First-principles data

At the rev-vdW-DF2 level, ZrMoS4 (P-6m2) (+1% biaxial strain in the (0001) plane) shows an E(ε) − E(0) of 2.506 meV atom⁻¹ and an average in-plane stress (tensile positive) of 2.136 GPa.

According to PBE+SOC, ZrVN2 (P-6m2, No. 187) has a density of states N(E) averaged over approximately EF ± 0.2 eV of 0.492 states/eV per atom.

At the hybrid DFT (HSE06) level, a sheet of Ge2SbAlS5 (+1.6% biaxial strain in its plane) (remark: doubtful) shows an E_vac − E_CBM of 4.2 eV.

At the HSE06@PBE level, Ba2ZrPbO6 (Fm-3m, No. 225) (under biaxial strain of +2% in the (111) plane) shows a theoretical lowest direct band-gap energy E_dir of 3.799 eV.

At the DFT (r2SCAN) level, FeNbSe4 (P-6m2) (-1.2% biaxial strain in the (0001) plane) shows a density of states N(E) averaged over approximately EF ± 0.2 eV of 0.561 states/eV per atom, a near-EF spin polarization of 18.03 % and a maximum atom-resolved spin moment of 2.399 Bohr magnetons.

According to DFT (PBEsol), La2PtAuAl6 (Cm) (remark: doubtful) has a density of states N(E) averaged over approximately EF ± 0.2 eV of 0.368 states/eV per atom.

According to DFT (PBEsol), LaAgSn2O6 (P4/mmm, No. 123) (at 8 GPa) has a theoretical bandgap energy of 1.5 eV.

In the lab, unstrained Zn2As2O7 (C2/c) shows a volume of 12.13 Å³/atom (240 K, diffraction). According to PET-OMat-S+D3(BJ) (machine-learned potential), Zn2As2O7 (C2/m, No. 12) (under biaxial strain of +1% in the (100) plane) has a volume of 12 Å³ per atom.

According to DFT (PBEsol), CaPbZr2O6 (Amm2, No. 38) has a volume of 14 Å³ per atom.

According to revTPSS, Ca5Ga2As6 (Pbam) (remark: doubtful: it includes the strain energy of another functional's geometry) has a formation energy per atom of -1.0 eV/atom.

According to RPBE, CoAu2Cu (C2/m, No. 12) has a formation energy per atom of 0.2 eV/atom.

At the DFT (LDA) level, YScInN3 (Imm2, No. 44) shows a volume of 12 Å³ per atom.

At the PBE+D3(BJ) level, ReSnS2Se2 (P3m1, No. 156) (at 1.5 GPa) shows a volume of 20 Å³ per atom.

According to AM05, B27-TiB (+1.6% (001) biaxial strain, out-of-plane dimension fixed) has a density of states N(E) averaged over approximately EF ± 0.2 eV of 0.512 states/eV per atom.

According to PET-OMAD-S (machine-learned potential), InScAlAs3 (Imm2, No. 44) has a minimum optical phonon frequency ω_min at the Γ point (imaginary modes negative) of 42.99 cm⁻¹.

According to r²SCAN+D3(BJ), CdGa2As2 (Cmmm, No. 65) (at 4 GPa) has a lattice parameter a of 3.716 Å, a unit cell dimension b of 19.13 Å, a lattice constant c of 2.688 Å, a density of 6.981 g/cm^3, an average nearest-neighbor distance of 2.583 Å and a shortest Ga nearest-neighbour distance of 2.557 Å.

At the DFT (PBEsol) level, Sr2Cd4TlIn (R-3m, No. 166) shows a theoretical bandgap energy of 0.0 eV.

According to rev-vdW-DF2, AuAlS2 (P4/mmm, No. 123) has a lattice parameter a of 3.698 Å, a lattice constant c of 5.116 Å, a density of 6.836 g/cm^3, an average nearest-neighbor distance of 2.558 Å, a shortest Au nearest-neighbour distance of 2.558 Å and a maximum first-shell bond length around gold of 2.615 Å.

According to optB88-vdW, Ge2SbAuTe5 (P3m1, No. 156) (remark: doubtful: it includes the strain energy of another functional's geometry) has a formation energy per atom of 0.0 eV/atom.

According to DFT (PBE), Ti2Nb3N5 (R-3m) has a theoretical bandgap energy of 0.0 eV.

At the rev-vdW-DF2 level, ordered MoS0.5Se1.5 (P3m1, No. 156) shows a theoretical bandgap energy of 0.7 eV.

According to DFT (PBEsol), Ti2NiSi6 (I4/mmm, No. 139) has a density of states N(E) averaged over approximately EF ± 0.2 eV of 0.467 states/eV per atom.

According to PBE+U, Sr2MnReO6 (Fm-3m, No. 225) has a lattice parameter a of 8.108 Å.

As measured, ZnS (P63mc) has a = 3.814, c = 12.46 Å (4H). As measured, ZnS (phase not stated) has a density of 4.079 g/cm³ (300 K). At the DFT (LDA) level, 4H-ZnS shows a lattice parameter a of 3.748 Å, a lattice constant c of 12.28 Å, a density of 4.335 g/cm^3, an average nearest-neighbor distance of 2.296 Å, a shortest Zn nearest-neighbour distance of 2.295 Å and a maximum first-shell bond length around zinc of 2.301 Å.

At the DFT (PBEsol) level, AgCu2Sn (R-3m, No. 166) shows a density of states N(E) averaged over approximately EF ± 0.2 eV of 0.228 states/eV per atom.

At the BLYP level, GaAlN2 (P3m1) (P3m1 order with 17% unlike pairs) (remark: doubtful: it includes the strain energy of another functional's geometry) shows an energy difference ΔE with respect to the P3m1 arrangement having 33% dissimilar-atom pairs of 0.379 meV atom⁻¹.

At the DFT (PBE) level, RbKBrI (P4/mmm) shows a hole effective mass mh* harmonically averaged over directions of 1.297 m0, a Hill-averaged shear modulus GH of 5.90 GPa, a polycrystalline Young's modulus (Hill) of 15.02 GPa, an elastic constant C11 of 19.20 GPa and an elastic constant C12 of 10.93 GPa.

At the rSCAN level, TiTa2NbAl12 (Pmmm, No. 47) shows a density of states N(E) averaged over approximately EF ± 0.4 eV of 0.228 states/eV per atom.

At the DFT (PBEsol) level, Fe2W (P63/mmc, No. 194) ([0001], [1-100] shear strain component = +1.2%) (remark: doubtful) shows an average nearest-neighbor distance of 2.418 Å, a shortest W nearest-neighbour distance of 2.687 Å and a maximum first-shell bond length around tungsten of 2.883 Å.

At the DFT (PBE) level, YTaO4 (I-4m2, No. 119) shows a minimum optical phonon frequency ω_min at the Γ point (imaginary modes negative) of -56.76 cm⁻¹, an average high-frequency dielectric constant of 4.455, a n∞ (orientational average) of 2.111 and a Δn (ne − no) of -0.117.

Experimentally, unstrained Si3N4 (amorphous) has a band gap of 5.0 eV (approximate value). According to DFT (PBEsol), beta-Si3N4 (under biaxial strain of +1% in the (10-10) plane) has a theoretical bandgap energy of 3.9 eV.

According to DFT (PBEsol), Zn2SnO4 (Pbam, No. 55) (under biaxial strain of +0.5% in the (001) plane) has an E(ε) − E(0) of 0.450 meV atom⁻¹ and an average in-plane stress (tensile positive) of 1.262 GPa.